{"compound": "tetragonal Br5CsPb2", "space_group": "I4/mcm", "method": "HSE06 hybrid DFT", "lattice constant a [Å]": 8.556, "lattice constant c [Å]": 15.998, "expt.": "a = 8.48, c = 15.25 Å (body-centered tetragonal, 300 K)"}
{"compound": "perovskite potassium copper fluoride", "space_group": "I4/mcm", "method": "PBE0", "spin moment of Cu [μB]": 0.81, "expt.": "ordered moment 0.49 μB (for Cu)"}
{"compound": "cristobalite-type BPO4", "space_group": "I-4", "method": "DFT (PBE)", "lattice constant a [Å]": 4.428, "lattice constant c [Å]": 6.705, "expt.": "a = 4.345, c = 6.641 Å (low-cristobalite type, 298 K, powder XRD)"}
{"compound": "Ag2O2Pd", "space_group": "Immm", "method": "HSE06 hybrid DFT", "calculated least direct gap [eV]": 2.22}
{"compound": "1T-zirconium diselenide", "system": "on the r2SCAN+rVV10 structure", "method": "G0W0 from r²SCAN", "calculated least direct gap [eV]": 2.02, "expt.": "smallest direct gap 1.61 eV"}
{"compound": "rock-salt lithium fluoride", "method": "vdW-DF2", "elastic constant C33 [GPa]": 111, "elastic constant C44 [GPa]": 62.6, "elastic constant C66 [GPa]": 62.6, "expt.": "C44 62.8 GPa (cubic, single crystal, 298 K)"}
{"compound": "Mg3N4SiSr", "space_group": "I4_1/a", "system": "on the r2SCAN structure", "method": "r²SCANh", "calculated band gap [eV]": 3.8, "expt.": "band gap 3.9 eV (approximate)"}
{"compound": "NdGaO3", "space_group": "Pnma", "method": "optB86b-vdW", "formation energy [eV/atom]": -2.8}
{"compound": "wurtz-stannite Cu2MgS4Si", "method": "vdW-DF2", "calculated least direct gap [eV]": 1.27, "expt.": "band gap 3.2 eV (powder, UV/Vis/NIR diffuse reflectance)"}
{"compound": "berthierite (FeSb2S4)", "space_group": "Pnma", "method": "PBE+U", "remark": "in its own antiferromagnetic order", "net magnetic moment [μB/atom]": 0.0}
{"compound": "cubic thallium manganese chloride", "method": "PBE+U", "volume [Å³/atom]": 27}
{"compound": "rhodium triarsenide (RhAs3)", "space_group": "Im-3", "method": "MS2", "formation energy [eV/atom]": -0.5}